Computed values

Q: What does r2SCAN meta-GGA give for Li2Ni3F12 (R-3, rhombohedral)?
A: The energy of formation is -2.18 eV/atom.

Q: What does r²SCAN+rVV10 give for Na4HgAs2 (R-3m)?
A: The energy of formation is -0.49 eV/atom.

Q: What does r²SCAN+U+rVV10 give for Mn(AsF6)F2 (C2, monoclinic)?
A: The energy of formation is -2.38 eV/atom.

Q: What does r2SCAN meta-GGA give for BaBiO(BO3) (C2/m)?
A: The energy of formation is -2.38 eV/atom.

Q: What does r2SCAN meta-GGA give for vulcanite CuTe (Pmmn, orthorhombic)?
A: The energy of formation is -0.08 eV/atom.
Experimentally, it has a formation enthalpy of -23.19 kJ/mol (powder, 298 K, high-speed emf).

Q: What does r²SCAN+U give for LiNi2O4 (Imma)?
A: The energy of formation is -1.23 eV/atom.

Task: estimate the r2SCAN meta-GGA result for Mo5FeB2 (I4/mcm).
Answer: energy of formation -0.19 eV/atom

Task: estimate the r2SCAN meta-GGA result for YIrSi3 (I4mm, tetragonal).
Answer: energy of formation -0.83 eV/atom

Q: What does DFT (PBE) give for BaNdMo2O6 (P4/mmm) (no spin)?
A: The energy of formation is -2.31 eV/atom.

Q: What does r²SCAN+rVV10 give for CsTlBr4 (I4_1/a, tetragonal)?
A: The energy of formation is -1.09 eV/atom.

Task: estimate the r²SCAN+U result for LiV3O4 (Pm-3m, cubic).
Answer: energy of formation -2.29 eV/atom

Task: estimate the r2SCAN meta-GGA result for Li6ZnO4 (P4_2/nmc, tetragonal).
Answer: energy of formation -1.94 eV/atom

Q: What does r2SCAN meta-GGA give for Ba2RuH6 (Fm-3m, cubic)?
A: The energy of formation is -0.67 eV/atom.

Q: What does r2SCAN meta-GGA give for MgAgP (F-43m, cubic)?
A: The energy of formation is -0.41 eV/atom.

Task: estimate the r²SCAN+rVV10 result for PbCd2O4 (Pbam, orthorhombic).
Answer: energy of formation -1.24 eV/atom

Task: estimate the r2SCAN meta-GGA result for L21 Ru2ZrSn.
Answer: energy of formation -0.66 eV/atom